DFT results

With the RPA on formation and cohesion (on PBEsol's orbitals), we obtain for Cs2TlBiBr6 (R-3, No. 148) a formation energy by the RPA of -1.37 eV per atom and a cohesive energy by the RPA of 2.58 eV per atom.
Calculations on LiCoCrF6 (P42nm) with r²SCAN+U yield a density of 3.93 g/cm³ and an energy above competing phases of -18 meV/atom.
Calculations on AlRuO4 (P-421m, No. 113) with r2SCAN yield a largest atomic moment of 1.42 μB, a magnetisation of 0.00 T and a lead of parallel spins over the best other order of -139 meV per magnetic atom.
Calculations on L12 FePd3 (Pm-3m, No. 221) with r2SCAN yield a bulk modulus of 187 GPa. Experiment gives it a bulk modulus of 188 GPa (atomically ordered cubic (Cu3Au type), single crystal, high-pressure single-crystal neutron diffraction).
Calculations on Li5Te2Br (P3m1, No. 156) with DD-r²SCANH with spin-orbit coupling yield a calculated band gap of 3.9 eV.
With HSE06, we obtain for Na2CuP (Cmcm) a net moment of 0.0 μB/atom.
Calculations on MnPd2F6 (P312) with r²SCAN+U yield a density of 5.26 g/cm³ and an energy above competing phases of 40 meV/atom.
Calculations on KZnP3O9 (R3, No. 146) with r2SCAN yield a net moment of 0.0 μB/atom.
With PBE, we obtain for MnRh4Ga3 (Im-3m, No. 229) a largest atomic moment of 3.64 μB, a magnetisation of 0.00 T, a size of the spin polarisation at Fermi level of 0.0 % and a lead of parallel spins over the best other order of -45.2 meV per magnetic atom.
With r²SCAN+rVV10, we obtain for KTiVO5 (P21/c, No. 14) a shear modulus of 41 GPa and a Young's modulus of 105 GPa.
With r2SCAN, we obtain for SrMnIrO6 (Pna21, No. 33) a calculated band gap of 0.5 eV.
Calculations on SiO(SO4) (C2/c) with HSE06 yield a volume of 10 Å³/atom.